## Zr3NiO in Cmcm, +1.5% biaxial strain in the (010) plane
DFT (PBEsol) results
remark: without LO-TO splitting
top zone-centre optical mode: 424 1/cm

## Ge5SSe2Te2 in R3m
PET-OMAD-S (machine-learned potential) results
atomic volume: 23.0 Å³ per atom

## trigonal HfSiC2 in P3m1, +1% uniaxial deformation along [0001]
PBEsol on HSE06 bands with spin–orbit coupling results
remark: doubtful
electron mobility averaged over all directions at room temperature: 584.9 cm² V⁻¹ s⁻¹
μ_n (⊥ stress, avg., 300 K): 811.0 cm² V⁻¹ s⁻¹

## monoclinic Ti-Cd-In compound Ti10CdIn in C2/m
r2SCAN meta-GGA results
electronic DOS in a window of about ±0.4 eV centered on the Fermi energy: 1.222 states/eV per atom

## CrRu2Si in R-3m
PBEsol+SOC results
maximum local spin moment: 2.085 μB
magnitude of the largest atomic orbital magnetic moment: 0.010 μB

## orthorhombic Zr-Zn compound ZrZn5 in Cmmm
r²SCAN+SOC results
electronic DOS in a window of about ±0.2 eV centered on the Fermi energy: 0.353 states/eV per atom

## Mg2Au2AlGa in P-4m2
r2SCAN meta-GGA results
ρ_calc: 7.540 g/cm3
avg. NN distance r_NN: 2.675 Å
mean interatomic distance between gallium and its 4 nearest neighbouring atoms: 2.702 Å
mean interatomic distance between aluminum and its 4 nearest neighbouring atoms: 2.662 Å

## orthorhombic Ga2Al2As3Bi in Fmm2
r2SCAN meta-GGA results
remark: doubtful
CBM effective mass: 0.06 mₑ

## triclinic copper tin fluoride CuSnF6 in P-1, -3% uniaxial deformation along [010]
CHGNet 0.3.0 (machine-learned potential) results
atomic volume: 13.9 Å³ per atom
measured: unstrained CuSnF6 (P-1): volume = 13.44 Å³/atom (diffraction)

## tetragonal Ca-Pt-Sn compound Ca2PtSn in P4/mmm
DFT (PBEsol) results
incompressibility: 53 GPa

## trigonal platinum silicide Pt3Si2 in P-3m1, keeping the Ir3Si2 lattice
r2SCAN meta-GGA results
bulk resistivity × MFP, c direction: 7.932 10⁻¹⁶ Ω m²

## hexagonal AlMoSiN in P63mc
DFT (PBEsol) results
C33: 377.6 GPa
C44: 56.17 GPa
Poisson's ratio (Voigt–Reuss–Hill average): 0.312
aggregate compressional wave velocity V_P: 7.239 km s⁻¹
S-wave velocity of the polycrystalline material: 3.782 km s⁻¹
elastic Debye temperature θ_D: 551.9 K

## MoV2S6 in R-3, on the lattice of MoSn2S6
optB88-vdW results
electronic DOS in a window of about ±0.2 eV centered on the Fermi energy: 0.712 states/eV per atom
spin polarization near the Fermi level: 99.64 %
maximum local spin moment: 1.703 μB

## rhombohedral gadolinium rhodium hydride GdRhH6 in R-3m
HSE06 hybrid DFT results
net magnetization: 0.88 μB/atom

## tetragonal ordered Na1.5Li0.5Se in P-4m2
BEEF-vdW results
remark: doubtful: the result may have an error that comes from the set-up or the analysis; without LO-TO splitting
top zone-centre optical mode: 192 1/cm

## tetragonal ordered Hf0.5Zr1.5Pt in P4mm
DFT (PBEsol) results
remark: without LO-TO splitting
top zone-centre optical mode: 227 1/cm

## YAl3N4 in Pmm2
DFT (PBEsol) results
calculated band-gap energy: 1.89 eV

## tetragonal copper nickel gold nitride CuNi2AuN in P4/mmm
AM05 results
electronic DOS in a window of about ±0.2 eV centered on the Fermi energy: 0.516 states/eV per atom

## AlSiP in P3m1, -1.5% uniaxial strain along [0001]
GLLB-SC results
calculated band-gap energy: 1.85 eV

## tetragonal nickel palladium silicide Ni2PdSi2 in P4/mbm
GAM results
atomic volume: 11.6 Å³ per atom

## monoclinic Sr-In-Sn compound SrInSn4 in C2/m
DFT (PBEsol) results
lattice constant a: 8.356 Å
unit-cell parameter b: 10.53 Å
c-axis lattice parameter: 4.586 Å
ρ_calc: 6.637 g/cm3
avg. NN distance r_NN: 3.101 Å
mean interatomic distance between strontium and its 14 nearest neighbouring atoms: 3.604 Å

## SrAgIn in C2/m
vdW-DF-cx results
atomic volume: 27.0 Å³ per atom

## monoclinic gallium aluminum sulfide Ga2Al3S8 in C2/m
DFT (PBEsol) results
remark: without LO-TO splitting
top zone-centre optical mode: 415 1/cm

## cubic Y4AsN3 in Pm-3m
HSE12 results
CBM effective mass: 0.14 mₑ

## orthorhombic Hf2TiCoV4Ge4 in Amm2
r2SCAN meta-GGA results
formation enthalpy: -0.41 eV/atom

## orthorhombic barium silver germanide BaAgGe3 in Fmm2
optB88-vdW results
electronic DOS in a window of about ±0.4 eV centered on the Fermi energy: 0.345 states/eV per atom

## W5Ru3 in Pm
r2SCAN meta-GGA results
ρ_calc: 16.66 g/cm3
avg. NN distance r_NN: 2.524 Å
lattice constant a: 4.948 Å
unit-cell parameter b: 4.969 Å
c-axis lattice parameter: 4.955 Å
lattice parameter β (conventional cell): 90.48 degrees

## rhombohedral ordered In0.6Al0.4Sb0.2As0.8 in R3m
PET-MAD-S 1.6 (machine-learned potential) results
G_H: 28.47 GPa
VRH Young's modulus: 73.44 GPa
C11: 99.18 GPa
C12: 38.57 GPa
C13: 33.47 GPa
C33: 114.5 GPa

## monoclinic GeSi5 in P2/m
r2SCAN meta-GGA results
S-wave velocity of the polycrystalline material: 4.849 km s⁻¹
elastic Debye temperature θ_D: 582.8 K

## rhombohedral Na-Ir-Ni compound Na2IrNi in R3m
vdW-DF2 results
atomic volume: 20.1 Å³ per atom

## cubic Sc-Hg-Zn-Al compound ScHgZnAl in F-43m
PET-OMAD-S (machine-learned potential) results
G_H: 14.87 GPa
VRH Young's modulus: 42.06 GPa
C11: 86.43 GPa
C12: 79.71 GPa
C44: 35.08 GPa
Poisson's ratio (Voigt–Reuss–Hill average): 0.414

## orthorhombic ordered Hg0.25Cd0.75Se0.5Te0.5 in Cmm2
r2SCAN meta-GGA results
directionally averaged hole effective mass (harmonic mean): 0.147 mₑ